Q: What does DFT-HSE06 give for K3ZnH5 (I4/mcm)?
A: The computed electronic band gap is 4.79 eV.

Task: estimate the r²SCAN+U+rVV10 result for manganese oxyhydroxide (P1, triclinic).
Answer: computed electronic band gap 0.57 eV

Task: estimate the DFT-HSE06 result for strontium magnesium fluoride (Cmc21, orthorhombic).
Answer: computed electronic band gap 9.12 eV

Task: estimate the DFT-HSE06 result for hexagonal GST-147.
Answer: computed electronic band gap 0.50 eV
Measurements on GeSb4Te7 (amorphous) find an optical gap of 0.5 eV (film, optical transmission).

Task: estimate the DFT-PBE result for SrCu2GeS4 (Ama2, orthorhombic).
Answer: computed electronic band gap 1.05 eV
Measurements on SrCu2GeS4 (trigonal) find a band gap of 2.8 eV.

Q: What does DFT-HSE06 give for LuAuO2 (P63/mmc)?
A: The computed electronic band gap is 3.58 eV.

Q: What does r²SCAN+U+rVV10 give for NaMn2O3(OH) (P-1, triclinic)?
A: The computed electronic band gap is 1.64 eV.

Task: estimate the HSEsol result for KSnBr3 (Pnma).
Answer: computed electronic band gap 3.34 eV

Task: estimate the DFT-r2SCAN result for KLi2YBi2 (P-3m1, trigonal).
Answer: computed electronic band gap 0.79 eV

Task: estimate the DD-r²SCANH with spin-orbit coupling result for BeGeN2 (P41212, tetragonal).
Answer: computed electronic band gap 5.66 eV
Measurements on BeGeN2 (Pmc21) find a band gap of 4.9 eV (powder, diffuse reflectance).

Q: What does DFT-r2SCAN give for Zr3Ni2PdAl3 (P-62m, hexagonal)?
A: The computed electronic band gap is 0.00 eV.

Q: What does DFT-r2SCAN give for Li4ZrNbN4 (P2/m, monoclinic)?
A: The computed electronic band gap is 0.00 eV.